[SCAN] hexagonal manganese arsenide: lattice constant a = 3.736 Å, lattice constant c = 5.634 Å; vs experimental value: a = 3.71, c = 5.691 Å (NiAs type, 293 K)
[vdW-DF-cx] C14 NbFe2: lattice constant a = 4.713 Å, lattice constant c = 7.766 Å; vs experimental value: a = 4.82, c = 7.87 Å (MgZn2 type (C14))
[DFT-PBE] orthorhombic silicon disulfide (#72): lattice constant a = 6.366 Å, lattice constant b = 11.144 Å, lattice constant c = 5.592 Å; vs experimental value: a = 5.564 Å (structure determination, on the paper's own axes)
[r2SCAN+rVV10] foordite tin niobate: lattice constant a = 17.083 Å, lattice constant b = 4.879 Å, lattice constant c = 5.550 Å, cell angle β = 91.02 degrees; vs experimental value: SnNb2O6 (C2/c): a = 17.12 Å (film, 20 nm, X-ray diffraction, on the paper's own axes)
[DFT (LDA)] monoclinic copper germanium sulfide: lattice constant a = 6.320 Å, lattice constant b = 11.007 Å, lattice constant c = 6.350 Å, cell angle β = 109.25 degrees; vs experimental value: a = 5.3 Å (on the paper's own axes)
[PBE+D3] columbite nickel niobate (remark: D3 may have made this false): lattice constant a = 14.013 Å, lattice constant b = 5.698 Å, lattice constant c = 5.023 Å; vs experimental value: a = 14.023, b = 5.677, c = 5.018 Å (columbite, orthorhombic, 300 K, Pbcn setting, powder XRD, on the paper's own axes)
[DFT-PBE] beta-selenium tetrachloride (remark: it relaxed far from the starting structure): lattice constant a = 18.210 Å, lattice constant b = 10.207 Å, lattice constant c = 17.043 Å, cell angle β = 114.32 degrees
[DFT-PBEsol] B2 YAg: lattice constant a = 3.583 Å; vs experimental value: a = 3.62 Å (CsCl type, 298 K)
[DFT-r2SCAN] CsCl-type PdIn: lattice constant a = 3.268 Å; vs experimental value: a = 3.243 Å
[RPBE] NbNi3 (Pmmn): lattice constant a = 4.287 Å, lattice constant b = 5.158 Å, lattice constant c = 4.588 Å; vs experimental value: a = 4.25, b = 5.11, c = 4.54 Å (diffraction, on the paper's own axes)
[HSE06+D3] scheelite zirconium germanate: lattice constant a = 4.837 Å, lattice constant c = 10.462 Å; vs experimental value: a = 4.866, c = 10.55 Å
[revPBE+D3] SiS2-type beryllium bromide: lattice constant a = 5.406 Å, lattice constant b = 10.362 Å, lattice constant c = 5.470 Å; vs experimental value: a = 5.569, b = 10.405, c = 5.543 Å (diffraction, on the paper's own axes)
[B3LYP] cubic barium zinc tungstate (Ba2ZnWO6) (#225): lattice constant a = 8.214 Å; vs experimental value: a = 8.118 Å (powder XRD)
[vdW-DF2] Bi4Si3O12 (I-43d): lattice constant a = 10.577 Å; vs experimental value: a = 10.3 Å (eulytite, neutron diffraction)
[r2SCAN+D4] body-centered orthorhombic beryllium hydride: lattice constant a = 4.059 Å, lattice constant b = 8.899 Å, lattice constant c = 7.600 Å; vs experimental value: a = 4.16, b = 9.082, c = 7.707 Å (diffraction, on the paper's own axes)
[HSEsol] perovskite potassium cobalt trifluoride (#221): lattice constant a = 4.026 Å; vs experimental value: a = 4.069 Å (perovskite, 298 K, cubic or pseudocubic cell)
[DFT-r2SCAN] lawrencite (iron(II) chloride) (#166): lattice constant a = 3.571 Å, lattice constant c = 18.243 Å; vs experimental value: a = 3.593, c = 17.58 Å (lawrencite, 298 K, X-ray diffraction)
[r2SCAN+rVV10] cubic antiperovskite MgNi3C: lattice constant a = 3.774 Å; vs experimental value: a = 3.811 Å (295 K, time-of-flight neutron powder diffraction)
[DFT-PBE] orthorhombic Gd4GaSbS9 (#41): lattice constant a = 13.648 Å, lattice constant b = 14.007 Å, lattice constant c = 14.331 Å; vs experimental value: a = 13.573, b = 13.896, c = 14.098 Å (293 K, diffraction, on the paper's own axes)
[DFT (LDA)] gallium(III) arsenide (GaAs): lattice constant a = 5.602 Å; vs experimental value: a = 5.653 Å (sphalerite, 298 K)
[r2SCAN+D4] monoclinic Ba3Sr2Ti5O15 (#12): lattice constant a = 16.756 Å, lattice constant b = 5.590 Å, lattice constant c = 6.847 Å, cell angle β = 105.80 degrees
[r2SCAN+D4] chalcopyrite AgAlS2 (I-42d): lattice constant a = 5.709 Å, lattice constant c = 10.293 Å; vs experimental value: a = 5.707, c = 10.28 Å (chalcopyrite, 298 K)
[BLYP] cubic Laves phase ScIr2: lattice constant a = 7.503 Å; vs experimental value: a = 7.346 Å (C15 Cu2Mg type)
[r2SCAN0] triclinic KAg2SbS3 (#2): lattice constant a = 6.808 Å, lattice constant b = 9.411 Å, lattice constant c = 11.027 Å, cell angle α = 91.30 degrees, cell angle β = 92.74 degrees, cell angle γ = 90.17 degrees